Hg3 O8 Re2 (P1̄, #2) by r2SCAN+rVV10 -> crystal density 7.87 g cm⁻³, E_hull (compound itself excluded from the hull) 6 meV per atom, atomisation energy per atom 4.47 eV per atom
Al1 Ga1 P2 (Pmc2₁, #26) by r2SCANh -> E_f -0.65 eV per atom
Hf2 Nb2 O9 (Ima2, #46) by r2SCAN+rVV10 -> average volume per atom 10.3 A^3/atom
Bi2 Mg2 Rh5 Y1 (R3̄m, #166) by r2SCAN meta-GGA -> total magnetic moment per atom 0.00 Bohr magnetons per atom
Cs1 Fe4 K1 O7 (P312, #149) by r2SCAN meta-GGA -> E_f -1.69 eV per atom
In1 Se3 Si1 (P3̄1m, #162) by r2SCAN+rVV10 -> E_f -0.62 eV per atom
Tl2Pd3S4 (Fddd) by r2SCAN meta-GGA (remark: the crystal is unstable) -> energy liberated on incorporation of O₂ 4.36 eV per molecule
B1 Os1 (I4/mmm, #139) by r2SCAN meta-GGA -> average volume per atom 12.1 A^3/atom
Cs1 Mn1 P1 (P4/nmm, #129) by r2SCAN meta-GGA -> crystal density 3.22 g cm⁻³, E_hull (compound itself excluded from the hull) -99 meV per atom, atomisation energy per atom 3.09 eV per atom, total density of states (TDOS) at EF 0.47 per eV per atom
Ge1 Ni2 P1 Sr1 (P4/nmm, #129) by r2SCAN meta-GGA -> E_hull (compound itself excluded from the hull) 26 meV per atom, total density of states (TDOS) at EF 0.60 per eV per atom
Sc2Co3In (P63/mmc) by r2SCAN meta-GGA -> max. atomic moment 1.76 μ_B, magnetisation μ0M 0.47 T, magnitude of the spin polarisation of the Fermi-level density of states 57 %, min(E_non-FM) − EFM 16 meV per magnetic atom
Hf1 Mg1 O2 (P6₃/mmc, #194) by r2SCAN meta-GGA -> average volume per atom 10.6 A^3/atom
Ca1 Co1 O4 Si1 (Pnma, #62) by r2SCAN meta-GGA (remark: the magnetic order is undecided) -> max. atomic moment 2.59 μ_B, magnetisation μ0M 0.41 T
Ca2 I5 In1 La2 (C2/m, #12) by optB86b-vdW -> average volume per atom 39.1 A^3/atom
C2 Li2 Mg1 O6 (R3̄, #148) by r2SCAN meta-GGA -> total magnetic moment per atom 0.00 Bohr magnetons per atom
Au2 Nb2 W1 (I4/mmm, #139) by r2SCAN meta-GGA -> crystal density 14.77 g cm⁻³, E_hull (compound itself excluded from the hull) 13 meV per atom, atomisation energy per atom 5.67 eV per atom, total density of states (TDOS) at EF 0.51 per eV per atom
Co2 Fe1 Ti3 (P3̄m1, #164) by r2SCAN meta-GGA -> E_f -0.35 eV per atom
Al8 Li1 Mn4 (I4/mmm, #139) by r2SCAN meta-GGA -> average volume per atom 15.4 A^3/atom
As2 Li2 Zr1 (P3̄m1, #164) by r2SCAN meta-GGA -> total magnetic moment per atom 0.00 Bohr magnetons per atom
O3 W1 (P6mm, #183) by r2SCAN meta-GGA -> E_f -2.29 eV per atom; vs measured: O3 W1 (distorted ReO3 type): formation enthalpy -200 kcal/mol, or -2.168 eV/atom (298 K)
Ni2 Y12 Zn5 (Immm, #71) by r2SCAN meta-GGA -> total magnetic moment per atom 0.00 Bohr magnetons per atom
Cl3 Ge1 Rb1 (P2₁/m, #11) by HSEsol -> average volume per atom 30.4 A^3/atom; vs measured: volume 30.86 Å³/atom (diffraction)
Cl2 O8 W3 (P6mm, #183) by r2SCAN meta-GGA -> total magnetic moment per atom 0.00 Bohr magnetons per atom
half-Heusler LuPtBi (F4̄3m, #216) by DFT (PBE) -> total magnetic moment per atom 0.00 Bohr magnetons per atom
S3 Ti1 (P2₁/m, #11) by vdW-DF-cx -> vacuum level difference across the freestanding monolayer 0.00 eV
Bi1 O4 Ta1 (P2₁2₁2, #18) by HSE06 hybrid DFT -> average volume per atom 13.7 A^3/atom; vs measured: Bi1 O4 Ta1 (Pnna): volume 13.72 Å³/atom (diffraction)
Cu3 Mn1 O4 (Pmma, #51) by r2SCAN meta-GGA -> E_f -1.15 eV per atom
Cl2 Pd1 (C2/m, #12) by HSE06 hybrid DFT -> computed minimum direct band gap 2.76 eV
NaMnVO4 (Cmcm) by r2SCAN+U -> minimum of the donor d character at the valence band edge and the acceptor d character at the conduction band edge 52 %
As2 Ba2 Zn1 (Ibam, #72) by r2SCAN+rVV10 -> average volume per atom 30.2 A^3/atom; vs measured: volume 30.14 Å³/atom (200 K, diffraction)
Bi1 Pb1 Te4 (P3̄m1, #164), start: r²SCAN by G₀W₀@r2SCAN -> lowest direct QP gap from one-shot GW starting from r2SCAN 0.79 eV, energy difference between the lowest direct and fundamental quasiparticle gaps (G₀W₀, r²SCAN starting point) 0.00 eV
Al1 H6 K2 Li1 (Fm3̄m, #225) by HSE06 hybrid DFT -> computed energy band gap 3.51 eV